First-principles data

compound; symmetry; case; experiment; theory; remark; result
Ca2OF2; Cmmm; at 4.5 GPa; -; DFT-r2SCAN; -; "longest Ca bond length in the first coordination shell 2.418 Å; volume change -6.185 %"
MoGeSi; P4/mmm; +1.5% biaxial strain in the (001) plane, other dimensions held; -; MACE-MPA-0 (machine-learned potential); -; "E(ε) − E(0) 9.113 meV/atom; half-trace of the in-plane stress tensor (compression negative) 6.371 GPa"
TiPtSi; Pnma; +0.8% biaxial strain in the (001) plane; -; PET-OMAD-S (machine-learned potential); without LO-TO splitting; highest-frequency Γ mode without LO–TO splitting 423 cm^-1
Co2Ir; I4/mmm; at 2.5 GPa; -; PW91; -; average volume per atom 12.1 Å³/atom
Ge7Sn; P3m1; -; -; DFT-PBE; -; enthalpy of formation 0.04 eV/atom
B4NPAs2; R3m; -; -; DFT-PBEsol; -; average volume per atom 11.2 Å³/atom
Co11Pd3; P3m1; -1.2% biaxial strain in the (0001) plane; -; DFT-PBEsol; -; "unit cell dimension a 2.526 Å; unit cell dimension c 28.67 Å; D_calc 10.14 g/cm^3; ⟨dNN⟩ 2.434 Å; shortest Co nearest-neighbour distance 2.391 Å; longest Co bond length in the first coordination shell 2.643 Å"
Ge4S2SeTe; Pm; -; -; HSE06@PBE; -; computed band gap 0.52 eV
hexagonal Mn3Ga; -; -; -; DFT-PBE; not the ground state; enthalpy of formation 0.01 eV/atom
WMo3Se5Te3; P3m1; -; -; optB88-vdW; doubtful: it includes the strain energy of another functional's geometry; enthalpy of formation -0.44 eV/atom
Cu2CdZnO4; Pm; -; -; PBE+D3; -; N(E) within ~0.2 eV of EF 0.758 states/eV per atom
CaGa2S4; Cccm; +1.5% uniaxial strain along [100]; -; DFT-PBEsol; doubtful; hole effective mass (harmonic mean over directions) 0.724 m0
Sb2Se3; Pnma; +0.75% uniaxial strain along [010]; unstrained Sb2Se3 (Pnma): volume = 26.92 Å³/atom (diffraction); MACE-MPA-0+D3(BJ) (machine-learned potential); -; average volume per atom 27.4 Å³/atom
HfSi4C5; R3m; -; -; DFT-PBEsol; -; "D_calc 5.140 g/cm^3; ⟨dNN⟩ 1.915 Å; unit cell dimension a 3.152 Å; unit cell dimension c 39.52 Å; mean bond length between the Hf site and its 4 nearest neighbours 2.101 Å"
InGaP2; Pmn21; Pm order with 50% unlike pairs; -; DFT-PBE; -; total energy with respect to the P3m1-ordered phase -12.51 meV/atom
MgS; P63mc; -; MgS (Fm-3m): volume = 17.61 Å³/atom (diffraction); DFT-PBEsol; -; average volume per atom 22.5 Å³/atom
LaLuAl2O6; P-3m1; +1.5% biaxial strain in the (11-20) plane; -; MACE-MPA-0 (machine-learned potential); -; "E(ε) − E(0) 3.257 meV/atom; half-trace of the in-plane stress tensor (compression negative) 2.818 GPa"
TaNbGe2Si4; Pmmm; at 2.5 GPa; -; DFT-PBE; -; computed band gap 0.00 eV
Sr2AlNbO6; P4/mmm; -1% biaxial strain in the (100) plane; -; rSCAN; -; "E(ε) − E(0) 3.252 meV/atom; half-trace of the in-plane stress tensor (compression negative) -4.003 GPa"
In2AsN; P-4m2; -1% biaxial strain in the (001) plane; -; PET-MAD-S 1.6 (machine-learned potential); -; average volume per atom 21.1 Å³/atom
Nb2WHfO8; C2/m; -; -; DFT-r2SCAN; -; enthalpy of formation -2.73 eV/atom
InAlPAs; P3m1; +4.5% uniaxial strain along [11-20], other dimensions held; -; DFT-PBE; without LO-TO splitting; highest-frequency Γ mode without LO–TO splitting 346 cm^-1
RuPtNiSi6; Imm2; -; -; MACE-MPA-0 (machine-learned potential); -; lowest Γ-point phonon frequency excluding acoustic modes (imaginary reported as negative) 61.58 cm^-1
B2NP; P-6m2; -; -; PET-MAD-S 1.6+D3(BJ) (machine-learned potential); -; enthalpy of formation 0.09 eV/atom